DFT results

GGA-PBEsol run on CaMgZn4As4 (No. 10), Na_Ca defect, 1 out of 4 finished: lattice constant a = 6.830 Å, lattice constant b = 4.072 Å, lattice constant c = 7.013 Å, mean distance from the doped site to its 6 nearest neighbours = 2.952 Å, change in volume per atom = -0.266 %
r²SCAN run on silicon(IV) oxide (No. 141) finished: lattice constant a = 3.488 Å, lattice constant c = 8.427 Å, density = 3.892 g/cm³, mean distance to the nearest neighbour = 1.760 Å, shortest distance between two atoms = 1.760 Å; vs measured: SiO2 (amorphous, fused quartz): density 2200 kg/m³, or 2.2 g/cm³ (298 K)
GGA-PBEsol run on SiCO4 (No. 20) finished: lattice constant a = 6.263 Å, lattice constant b = 6.266 Å, lattice constant c = 6.237 Å, density = 2.825 g/cm³, mean distance to the nearest neighbour = 1.426 Å, shortest distance between two atoms = 1.383 Å
GGA-PBE run on SrZnPF (No. 129) finished: lattice constant a = 4.045 Å, lattice constant c = 9.072 Å, density = 4.541 g/cm³, mean distance to the nearest neighbour = 2.493 Å, shortest distance between two atoms = 2.486 Å; vs measured: a = 4.032, c = 9.011 Å (diffraction)
GGA-PBE run on ordered W0.5Mo0.5 (No. 65) finished: lattice constant a = 3.167 Å, lattice constant b = 4.487 Å, lattice constant c = 4.488 Å, density = 14.57 g/cm³, mean distance to the nearest neighbour = 2.746 Å, shortest distance between two atoms = 2.746 Å
GGA-PBEsol run on BaSi6N8 (No. 44), C_N defect (site 1 of 3), 6.25% C doping finished: lattice constant a = 7.901 Å, lattice constant b = 9.462 Å, lattice constant c = 4.853 Å, mean distance from the doped site to its 2 nearest neighbours = 1.770 Å, change in volume per atom = 0.919 %
DFT-LDA run on PdNiSi (No. 157), Sn_Si defect (next to 3 Ni and 6 Pd), 1 out of 9 finished: lattice constant a = 6.094 Å, lattice constant c = 3.448 Å, mean distance from the doped site to its 9 nearest neighbours = 2.585 Å, change in volume per atom = 2.748 %
GGA-PBE run on ordered Ta0.5Nb0.5C (No. 12) finished: lattice constant a = 5.481 Å, lattice constant b = 9.499 Å, lattice constant c = 5.484 Å, density = 11.02 g/cm³, mean distance to the nearest neighbour = 2.231 Å, β of the conventional cell = 109.5 °
GGA-PBEsol run on cobalt diarsenide (No. 2) finished: lattice constant a = 5.807 Å, lattice constant b = 5.855 Å, lattice constant c = 5.914 Å
GGA-PBEsol run on NbMo3CN3 (No. 156) finished: lattice constant a = 2.874 Å, lattice constant c = 11.37 Å
GGA-PBEsol run on hafnium trialuminide (No. 12), Zr_Hf defect, 1 out of 8 finished: lattice constant a = 5.610 Å, lattice constant b = 5.611 Å, lattice constant c = 8.994 Å, mean distance from the doped site to its 12 nearest neighbours = 2.887 Å, change in volume per atom = 0.200 %
r²SCAN run on sodium rhenate(VII) (No. 15) finished: lattice constant a = 7.545 Å, lattice constant b = 11.58 Å, lattice constant c = 5.335 Å